DFT results

Compound & Symmetry & Case & experiment & Functional & Remark & Result \\
\hline
O6PbSnSrTi & I-4 & (100)-plane biaxial strain: +0.75% & - & DFT (LDA) & - & V/N 12.3 Å³/atom \\
L12 Pt3Sc & - & - & - & CHGNet 0.3.0 (machine-learned potential) & - & lowest zone-center optical phonon frequency (negative if imaginary) 71.05 cm⁻¹ \\
C5GeSi4 & Cm & - & - & DFT-r2SCAN & doubtful & me* 0.30 mₑ \\
RuCoGeAl & P4mm & - & - & MACE-MPA-0 (machine-learned potential) & - & GH 96.57 GPa; Hill-averaged Young's modulus 251.9 GPa; single-crystal elastic constant C11 348.1 GPa; single-crystal elastic constant C12 157.0 GPa; single-crystal elastic constant C13 138.3 GPa; single-crystal elastic constant C33 367.5 GPa \\
Sr2TiMnO6 & P4/mmm & +3% shear strain between [110] and [001] & - & DFT (LDA) & not the ground state & mean NN distance 2.032 Å; shortest center-to-vertex distance in the O coordination polyhedron 1.844 Å; maximum distance from O to its first-shell neighbors 1.939 Å \\
Hf2I3P3 & Pm & (001)-plane biaxial strain: +1% & - & PBE+D3(BJ) & - & unit-cell parameter a 7.932 Å; b-axis length 3.694 Å; unit-cell parameter c 8.792 Å; mass density 5.869 g cm⁻³; mean NN distance 2.549 Å; shortest center-to-vertex distance in the P coordination polyhedron 2.205 Å \\
24R-silicon carbide & - & (0001)-plane biaxial strain: +0.5% & unstrained SiC (phase not stated): electron mass 0.6 m_e (mean value) & GFN1-xTB (tight binding) & - & me* 0.59 mₑ \\
GeO4Ti & P2_1/c & - & - & DFT-PBEsol & - & shortest center-to-vertex distance in the O coordination polyhedron 1.882 Å; maximum distance from O to its first-shell neighbors 1.964 Å \\
cubic perovskite rubidium cadmium trifluoride & - & - & - & rSCAN & - & V/N 17.1 Å³/atom \\
SrNaIn2 & Fm-3m & -1.6% uniaxial strain along [110] & - & DFT-PBE & - & mass density 4.635 g cm⁻³; mean NN distance 3.393 Å; shortest center-to-vertex distance in the In coordination polyhedron 3.388 Å; maximum distance from In to its first-shell neighbors 3.429 Å; mean ε_trans 0.592 % \\
Ge2Sc2Te5 & P-3m1 & (11-20)-plane biaxial strain: -1% & - & rev-vdW-DF2 & - & V/N 28.1 Å³/atom \\
AuBiSr & P6_3/mmc & - & - & PET-OMAD-S (machine-learned potential) & - & E_form -0.73 eV per atom \\
Ag3Co3Sn2 & Pmm2 & +2% biaxial strain in (100), no Poisson relaxation & - & DFT-PBE & - & computed energy band gap 0.00 eV \\
GeO4Si & C2 & C2-type order, 12% pairs of dissimilar atoms & - & optB86b-vdW & doubtful: it includes the strain energy of another functional's geometry & E_form -2.26 eV per atom \\
CPbPtSn & P3m1 & - & - & MACE-MPA-0 (machine-learned potential) & without LO-TO splitting & highest-frequency Γ mode without LO–TO splitting 492 cm⁻¹ \\
V2NiP3 & C2/m & - & - & DFT-PBE & - & V/N 13.2 Å³/atom \\
Ga4SeS3 & P3m1 & - & - & PBE+D3(BJ) & - & V/N 22.2 Å³/atom \\
Co2Fe & I4/mmm & - & - & DFT-r2SCAN & - & V/N 11.1 Å³/atom \\
Br2Sc & Fm-3m & - & - & DFT-PBEsol & - & density of states N(E) averaged over approximately EF ± 0.2 eV 1.835 states/eV per atom; Fermi-surface average of vF 1.344 10⁵ m/s; isotropically averaged Drude plasma energy 2.480 eV; ρ0λ averaged over transport directions 13.69 10⁻¹⁶ Ω m² \\
CuO4Sn3 & P4mm & (001)-plane biaxial strain: +2% & - & vdW-DF-cx & - & density of states N(E) averaged over approximately EF ± 0.2 eV 0.251 states/eV per atom; elastic strain energy 7.564 meV per atom; direction-averaged in-plane stress σip (positive for tension) 3.541 GPa \\
AlN3Sc2 & P-3m1 & - & - & SevenNet-0 (machine-learned potential) & - & V/N 10.5 Å³/atom \\
orthorhombic nickel germanide & - & (010)-plane biaxial strain: -1% & - & DFT-r2SCAN & - & density of states N(E) averaged over approximately EF ± 0.2 eV 0.291 states/eV per atom \\
BaSrTi2O6 (BST50) & R3m & (0001)-plane biaxial strain: -3% & BaSrTi2O6 (alloy, Pm-3m): smallest direct gap 3.96 eV (film, optical transmittance) & DFT-PBE & - & computed lowest direct bandgap 2.210 eV \\
CdErHgY & F-43m & - & - & DFT-PBEsol & - & unit-cell parameter a 7.356 Å; mass density 9.499 g cm⁻³; mean NN distance 3.185 Å \\
MoO4Sn & Cmmm & - & - & SevenNet-0 (machine-learned potential) & - & V/N 12.4 Å³/atom \\
In4SSe2Te & P3m1 & - & - & PBE+D3(BJ) & - & computed lowest direct bandgap 0.173 eV \\
MgO2Zn & P-6m2 & under uniaxial strain of +0.8% in the [0001] direction & - & DFT-PBEsol & - & unit-cell parameter a 3.467 Å; unit-cell parameter c 4.315 Å; mass density 4.498 g cm⁻³; mean NN distance 2.002 Å; shortest center-to-vertex distance in the O coordination polyhedron 2.002 Å; maximum distance from O to its first-shell neighbors 2.158 Å \\
K2SnCl6 (potassium hexachlorostannate(IV)) & Fm-3m & under uniaxial strain of -1.2% in the [110] direction & unstrained K2SnCl6 (Fm-3m): volume 27.64 Å³/atom (diffraction) & DFT (LDA) & - & V/N 24.6 Å³/atom \\
C3Mo2Ti2 & R3m & +2% biaxial strain in (0001), no Poisson relaxation & - & PET-OMat-S (machine-learned potential) & - & elastic strain energy 15.43 meV per atom; direction-averaged in-plane stress σip (positive for tension) 10.11 GPa \\
Ba4InNbO8 & C2/m & pressurized to 6 GPa & - & HSE06@PBE & - & computed energy band gap 4.15 eV \\
GeSi & Pmma & - & - & HSE06@PBE & - & computed lowest direct bandgap 1.140 eV \\
Ti2SiGe & Pmmm & -1.5% biaxial strain in the (001) plane, other dimensions held & - & TPSS & - & computed energy band gap 0.00 eV \\